Computed values

compound; symmetry; case; functional; theoretical direct band gap [eV]; observed
Cd3HgZn2Te6; No. 156; at a pressure of 1.5 GPa; HSE06@PBE; 1.079; -
BiTaO4; Cmmm; started as P2/m; PBEsol0; 3.498; BiTaO4 (P-1): band gap 2.77 eV (powder, UV-visible diffuse reflectance)
wurtzite AlN; P63mc; -; GW (G0W0 from PBE); 5.492; band gap 6.1 eV
antifluorite Rb2Te; Fm-3m; -; HSE06; 2.804; -
SnPtS4; No. 164; -; GW (G0W0 from PBE); 1.933; -
Cs3K3O2Br2; No. 69; -; PBE; 0.481; -
ZnCdIn4Se8; C2; -; HSE06@PBE; 1.746; -
B6P; No. 166; -0.5% [0001] uniaxial strain; HSE06; 3.470; -
Y2TaNbO8; No. 5; -2.25% biaxial strain in (100), no Poisson relaxation; PBEsol; 3.801; -
Cu2O; No. 224; +1.5% [110] uniaxial strain; PBEsol; 0.511; unstrained Cu2O (Pn-3m): band gap 2.1 eV (298 K)
Hf2SiGeO8; Imm2; -; r²SCAN; 3.156; -
BiCuSeO; P4/nmm; at 10 GPa; mBJ; 1.417; -
4H-SiC; -; starting from the P63mc structure; PBE; 3.341; SiC (cubic, F-43m): smallest direct gap 6.0 eV (300 K)
Ga2AlP2Sb; No. 44; at the lattice parameters of Ga2AlAs2Sb; HSEsol; 1.192; -
Ge4N4OS; Cm; -3% biaxial strain in the (001) plane; LDA; 2.907; -
LaZrNO2; No. 51; -; revPBE; 1.420; LaZrNO2 (Pnma): band gap 2.8 eV
ordered MoS1.5Se0.5; -; 2D form, biaxial strain ε_∥ = +0.5%; MS2; 1.671; -
RbMgScN2; No. 115; -; GW (G0W0 from PBE); 2.996; -
WMoSSe3; P3m1; -1% biaxial strain in the (0001) plane; LDA; 1.600; -
vacancy-ordered double perovskite Cs2SnCl6; -; +2.4% [001] uniaxial strain; GW (G0W0 from PBE); 5.118; unstrained Cs2SnCl6 (Fm-3m): optical gap 4.39 eV (powder, UV-vis absorption edge)
Hf3ZrS5Se3; No. 6; +4.5% [100] uniaxial strain; GLLB-SC; 1.283; -
InGaSSe; No. 187; +2% biaxial strain in (0001), no Poisson relaxation; r2SCAN+rVV10; 0.677; -
yellow InI3; -; (001) biaxial strain, ε = -1.5%; r2SCAN+D3(BJ); 2.545; -
YAlO3; R-3c; -; PBE+U; 5.084; -